Simulation summary

Crystal	Symmetry	Case	Method	Remark	Result	experiment
Ni2InSb	Pmn21	-2% uniaxial strain along [010]	PET-MAD-S 1.6 (machine-learned potential)	-	mean atomic volume 16.1 Å³/atom	-
GaAlN2	P3m1	P3m1 order with 50% unlike pairs	DFT (PBE)	-	cell parameter a 3.172 Å; c-axis length 15.43 Å; D_calc 4.623 g/cc; mean nearest-neighbour (NN) spacing 1.922 Å	-
Zn2AsF	R3m	at 15 GPa	DFT (PBEsol)	-	mean atomic volume 12.6 Å³/atom	-
Y2ScAlO6	P4/mmm	-	DFT (PBEsol)	-	computed E_gap 2.36 eV	-
cubic lithium bismuthide	-	-	DFT (PBE)	-	mean atomic volume 19.0 Å³/atom	-
Fe2Co3Ni3	P-4m2	-	EAM (force field)	-	bulk modulus B0 160 GPa	-
Sr2NbZrO6	P4/mmm	-	MACE-MPA-0 (machine-learned potential)	-	C44 58.75 GPa	-
AlRe3	Fm-3m	-	DFT-LDA	-	computed E_gap 0.00 eV	-
Cs2CdSe2O6	R-3m	-	DFT-LDA	-	cell parameter a 5.752 Å; c-axis length 20.16 Å; D_calc 5.450 g/cc; mean nearest-neighbour (NN) spacing 2.013 Å; min. Cd–1NN distance 2.305 Å; longest Cd–neighbour distance in the first coordination sphere 2.305 Å	a = 5.825, c = 20.801 Å (298 K, diffraction)
zinc-blende aluminum antimonide	-	+3% biaxial strain in the (001) plane, other dimensions held	DFT (PBE)	-	computed minimum direct band gap 0.752 eV	unstrained AlSb (F-43m): smallest direct gap 2.3 eV
HfTiNb2O8	I-42m	-	DFT (PBE)	-	computed E_gap 0.00 eV	-
GeSi2	Cm	+2% uniaxial strain along [010]	GFN1-xTB (tight binding)	-	mean atomic volume 22.9 Å³/atom	-
NbFeSb	F-43m	-	DFT-LDA	without LO-TO splitting	ω_max(Γ) 276 cm⁻¹	-
vacancy-ordered double perovskite cesium tellurium iodide	-	+2.4% shear strain between [110] and [001]	DFT (PBEsol)	-	E(ε) − E(0) 0.596 meV/atom; τ 0.184 GPa	-
Sr2HfSnO6	I4/m	-3% uniaxial strain along [110]	DFT (PBE)	-	E(ε) − E(0) 9.836 meV/atom; tension-positive uniaxial stress -7.526 GPa	-
Mg3ZnO4	Cmmm	-	HSE06@PBE	-	computed E_gap 5.00 eV	-
HfTa4NbC6	P3m1	-	PET-OMat-S (machine-learned potential)	-	mean atomic volume 11.4 Å³/atom	-
TaW2MoN4	P3m1	-	PET-OMAD-S (machine-learned potential)	-	arithmetic mean of the Voigt and Reuss shear moduli 57.33 GPa; E_Hill 160.4 GPa; C11 298.1 GPa; C12 192.0 GPa; C13 257.3 GPa; C33 569.2 GPa	-
fcc thallium	-	-	WC	-	mean atomic volume 28.4 Å³/atom	Tl (P63/mmc): volume 28.57 Å³/atom (297 K, diffraction)
InGaO3	Cm	-	mBJ	doubtful	reciprocal of the direction-averaged inverse hole effective mass 3.640 m_e	-
HfPb5C3Ge3	P3m1	-	DFT (PBEsol)	-	mean atomic volume 22.1 Å³/atom	-
ZrReS3Te	P3m1	-	PBE+D3(BJ)	-	electronic density of states near the Fermi level (within about 0.2 eV) 0.881 states/eV per atom	-
Ca2PbSn5	Pmmm	-	PET-MAD-S 1.6 (machine-learned potential)	-	bulk modulus B0 44 GPa	-
niobium(V) oxide	Pmmn	+0.75% biaxial strain in the (010) plane	r2SCAN+rVV10	-	me* 0.71 m_e	Nb2O5 (α): electron mass 4 m_e (oxygen-deficient, n-type, Seebeck effect)
ScIn2AlO6	Cm	+1% biaxial strain in the (010) plane	DFT-LDA	-	cell parameter a 11.59 Å; unit-cell parameter b 3.086 Å; c-axis length 6.679 Å; D_calc 5.713 g/cc; mean nearest-neighbour (NN) spacing 1.973 Å; min. Sc–1NN distance 1.932 Å	-
LiCrS2	C2/m	-	PET-OMat-S (machine-learned potential)	-	bulk modulus B0 60 GPa	-
cubic RbPbI3	Pm-3m	-	PET-OMAD-S (machine-learned potential)	without LO-TO splitting	ω_max(Γ) 79 cm⁻¹	-
HfTiV2O8	C222	-	MACE-MPA-0 (machine-learned potential)	-	mean atomic volume 12.3 Å³/atom	-
Co2TiRuSi8	Pmm2	on the lattice of Co2NiRuSi8	DFT (PBE)	-	mean nearest-neighbour (NN) spacing 2.265 Å; mean Ti-site bond distance (CN = 8) 2.507 Å	-
MnCoNi2	Pmmm	-3.6% uniaxial strain along [100]	r2SCAN meta-GGA	-	electronic density of states near the Fermi level (within about 0.4 eV) 0.901 states/eV per atom; largest atomic spin magnetic moment 3.402 μ_B	-
InPS4	I-4	-	DFT (PBEsol)	without LO-TO splitting	ω_max(Γ) 542 cm⁻¹	-
Sc2GaAlN4	C2/m	-	DFT (PBE)	-	computed minimum direct band gap 1.647 eV	-